DFT results

cubic lead fluoride | DFT-r2SCAN (remark: without LO-TO splitting) | highest optical phonon frequency at Γ 254 1/cm; vs experiment: highest zone-centre phonon 257 cm⁻¹ (300 K, Raman scattering)
Al2 As1 P1 Se6 Te2 (P1) | DFT-HSE06 | calculated bandgap 1.08 eV